Computed values

Formula  Symmetry  System  Functional  V/N [Å³/atom]  experiment
Y2C  R-3m  +1.5% uniaxial strain along [0001]  GGA-PBE  23.3  unstrained Y2C (R-3m): volume = 22.71 Å³/atom (diffraction)